First-principles data

GGA-PBEsol gives ordered ZnGeP$_{0.5}$As$_{1.5}$ (space group C2) an average volume per atom of 21.7 Å3/atom.

rVV10 gives Hf$_{2}$TaMoS$_{8}$ (hafnium tantalum molybdenum sulfide) (space group P3m1) an average volume per atom of 20.9 Å3/atom.

rVV10 predicts that C$_{4}$H$_{12}$F$_{4}$O$_{2}$Se$_{2}$Pb$_{2}$ (space group P$\bar{1}$) (under 4.5 GPa pressure) has an average volume per atom of 10.0 Å3/atom.

HSE predicts that intermetallic Cd$_{2}$Zn$_{3}$Ga$_{3}$ (space group R32) (+3% biaxial strain parallel to (0001)) has an average volume per atom of 18.5 Å3/atom.

GGA-PBEsol gives MgSbS$_{2}$I (space group C2/m) an average volume per atom of 24.3 Å3/atom.

rev-vdW-DF2 gives CdAl$_{2}$GeO$_{6}$ (space group P$\bar{3}$m1) an average volume per atom of 11.3 Å3/atom.

rev-vdW-DF2 predicts that CuPbMg$_{2}$O$_{4}$ (copper lead magnesium oxide) (space group Pmm2) has an average volume per atom of 15.2 Å3/atom.

GFN1-xTB (tight binding) gives In$_{7}$NP$_{6}$ (space group I$\bar{4}$m2) an average volume per atom of 25.2 Å3/atom.

PET-OMAD-S (machine-learned potential) gives V$_{2}$MoO$_{8}$ (vanadium molybdenum oxide) (space group C2/m) an average volume per atom of 12.4 Å3/atom. In the lab, V2MoO8 (Cmm2) shows a volume of 13.18 Å³/atom (diffraction).

EAM (force field) gives Au2Pb5 (space group R-3m) (at 1 GPa) an average volume per atom of 29.4 Å3/atom.

GGA-PBEsol predicts that NaGeBiTe$_{3}$ (space group P3m1) (+1% uniaxial deformation along [0001]) has an average volume per atom of 30.0 Å3/atom.

r²SCAN predicts that intermetallic NbCo$_{3}$Zn$_{2}$ (space group P4/mmm) has an average volume per atom of 12.9 Å3/atom.

r²SCAN gives HfTiVTa₂C₅ (space group Pm, #6) ((001)-plane biaxial strain: +0.8%) an average volume per atom of 10.9 Å3/atom.

HSE predicts that intermetallic V$_{2}$RhPd (space group P4/mmm) has an average volume per atom of 13.5 Å3/atom.

vdW-DF-cx predicts that KOsOBr$_{4}$ (space group C2/m) (-0.8% uniaxial deformation along [001]) has an average volume per atom of 24.6 Å3/atom.

r²SCAN gives Li2Sn3PbTe6 (space group C2/m) an average volume per atom of 29.9 Å3/atom.

HISS gives Hf3V4N7 (space group C2/m) an average volume per atom of 10.1 Å3/atom.

PET-OMAD-S (machine-learned potential) predicts that Hf$_{2}$V$_{7}$C$_{6}$ (hafnium vanadium carbide) (space group P1) has an average volume per atom of 10.9 Å3/atom.

GGA-PBEsol gives Sn$_{4}$C$_{3}$O (space group Cmmm) an average volume per atom of 13.8 Å3/atom.

GGA-PBEsol gives Sr$_{2}$Se$_{3}$ (strontium selenide) (space group P$\bar{1}$) an average volume per atom of 29.1 Å3/atom.

GGA-PBEsol gives CaCu$_{2}$O$_{3}$ (calcium copper oxide) (space group Cmmm) an average volume per atom of 11.8 Å3/atom.

MACE-MPA-0 (machine-learned potential) gives ordered Mo$_{0.5}$W$_{0.5}$Ru$_{3}$Ge$_{4}$ (space group R3) an average volume per atom of 14.7 Å3/atom.

r2SCAN+D3(BJ) predicts that Ta$_{3}$MoSe$_{8}$ (tantalum molybdenum selenide) (space group Imm2) (-1% uniaxial deformation along [100]) has an average volume per atom of 21.7 Å3/atom.

r²SCAN predicts that ScAg$_{2}$O$_{4}$ (scandium silver oxide) (space group I4$_{1}$/a) has an average volume per atom of 11.6 Å3/atom.

MACE-MPA-0 (machine-learned potential) predicts that NiCrSb2 (space group P63/mmc) (remark: not the ground state) has an average volume per atom of 19.9 Å3/atom.

MACE-MPA-0 (machine-learned potential) predicts that Mg$_{6}$NAsBi$_{2}$ (space group Fm$\bar{3}$m) has an average volume per atom of 21.3 Å3/atom.

GGA-PBEsol gives Be2HgZn2Te5 (space group I-4m2) an average volume per atom of 26.7 Å3/atom.

HSEsol predicts that HfTiAsB (space group P63mc) has an average volume per atom of 15.1 Å3/atom.

r²SCAN predicts that ordered Hf$_{0.2}$Ti$_{0.8}$N (space group I4/mmm) (+1.5% uniaxial deformation along [110]) has an average volume per atom of 10.1 Å3/atom.

r²SCAN predicts that intermetallic Ni$_{3}$Au (space group P6$_{3}$/mmc) has an average volume per atom of 12.4 Å3/atom.

GGA-PBEsol gives Ga$_{5}$N$_{2}$P$_{2}$As (space group F222) (remark: doubtful: it relaxed to a cell whose proportions differ from the given one's by over 8%) an average volume per atom of 16.5 Å3/atom.

PET-MAD-S 1.6+D3(BJ) (machine-learned potential) gives Sc$_{2}$H$_{2}$FBr$_{3}$ (space group P3m1) an average volume per atom of 16.7 Å3/atom.